| Compound | Space group | System | Method | Remark | Result | experiment |
|---|---|---|---|---|---|---|
| Hf$_2$TiZr$_3$N$_4$ | #8 | - | DFT-PBE | doubtful: it includes the strain energy of another functional's geometry | formation energy from the elements -1.34 eV/atom | - |
| LiGaGe | #216 | - | DFT (r2SCAN) | - | average volume per atom 17.7 A^3/atom | LiGaGe (P63mc): volume = 17.07 Å³/atom (diffraction) |
| HfZrO$_3$S | #25 | neutral Hf$_{Zr}$ center, relative to the pure elements, supercell of 24 atoms | DFT-PBEsol | doubtful | E$_{form}$ 0.04 eV | - |
| gallium phosphide (110) surface | - | slab thickness = 5.8 Å | DFT-PBEsol | - | calculated energy band gap 0.35 eV | GaP (F-43m): band gap = 2.2 eV (p-type) |
| silicon dicarbide (10$\bar{1}$1) surface | #164 | slab thickness = 11.9 Å | rev-vdW-DF2 | doubtful: it includes the strain energy of another functional's geometry | surface energy per unit area 2.36 J m⁻² | - |
| CaCu5 | P6/mmm | - | MS2 | - | mean density of states in a window of roughly ±0.4 eV centred on E$_F$ 0.387 states/eV per atom | - |
| MoGeSi (110) surface | #107 | slab thickness = 11.5 Å | DFT-PBEsol | - | mean density of states in a window of roughly ±0.2 eV centred on E$_F$ 0.541 states/eV per atom | - |
| Ni$_2$AlAs | #31 | - | PET-OMat-S (machine-learned potential) | - | formation energy from the elements -0.40 eV/atom | - |
| ordered Sc$_{0.5}$In$_{0.5}$N (110) surface | #123 | slab thickness = 11.4 Å | DFT-PBEsol | - | ionization energy 3.87 eV | - |
| CSi$_3$ | #6 | - | RPBE | - | mean density of states in a window of roughly ±0.4 eV centred on E$_F$ 0.181 states/eV per atom | - |
| ScMnNi$_2$P$_2$ (010) surface | #26 | slab thickness = 20.6 Å | DFT-PBE | - | E$_{vac}$ − E$_F$ 2.71 eV | - |
| Fe$_6$AlAsN$_2$ (100) surface | #121 | slab thickness = 7.8 Å | DFT-PBE | - | magnetic moment per atom 0.91 μB/atom | - |